First-principles data

PET-OMAD-S (machine-learned potential) predicts that ordered Ta0.5Nb0.5C (P-3m1) (remark: without LO-TO splitting) has a highest Γ-point phonon frequency of 657 1/cm.
GGA-PBEsol predicts that ordered CuIn0.5Ga0.5O2 (P-3m1) (-1.2% axial strain in the [1-100] direction) (remark: without LO-TO splitting) has a highest Γ-point phonon frequency of 726 1/cm.
GGA-PBEsol predicts that In2AlSb3 (Imm2) (remark: without LO-TO splitting) has a highest Γ-point phonon frequency of 300 1/cm.
MACE-MPA-0 (machine-learned potential) gives wurtzite zinc monoxide (P6_3mc) (+0.8% axial strain in the [1-100] direction) (remark: without LO-TO splitting) a highest Γ-point phonon frequency of 502 1/cm. Experiment gives unstrained ZnO (P63mc) a highest zone-centre phonon of 551.7 cm⁻¹ (single crystal, 10 K, inelastic neutron scattering).
Stillinger-Weber (force field) gives ordered Hg0.2Cd0.8Te (I-4) (remark: without LO-TO splitting) a highest Γ-point phonon frequency of 200 1/cm.
GGA-PBEsol predicts that WMoO6 (P4mm) (remark: without LO-TO splitting) has a highest Γ-point phonon frequency of 1009 1/cm.
PET-OMAD-S (machine-learned potential) gives Au3Ga3Sn2 (Pmm2) (remark: without LO-TO splitting) a highest Γ-point phonon frequency of 212 1/cm.
DFT-LDA predicts that rock-salt lanthanum monotelluride (Fm-3m) (remark: without LO-TO splitting) has a highest Γ-point phonon frequency of 161 1/cm.
MACE-MPA-0 (machine-learned potential) gives Pd3Co3Si2Ge (Pm) (remark: without LO-TO splitting) a highest Γ-point phonon frequency of 387 1/cm.
MACE-MPA-0 (machine-learned potential) gives ordered Ga2S1.5Te1.5 (Immm) (remark: doubtful: it relaxed to a cell whose proportions differ from the given one's by over 8%; without LO-TO splitting) a highest Γ-point phonon frequency of 192 1/cm.
rigid-ion Morse (force field) gives Mg3NiSi2O8 (Pmc2_1) (remark: without LO-TO splitting) a highest Γ-point phonon frequency of 913 1/cm.
EAM (force field) predicts that Cu2NiAg (F-43m) (remark: without LO-TO splitting) has a highest Γ-point phonon frequency of 213 1/cm.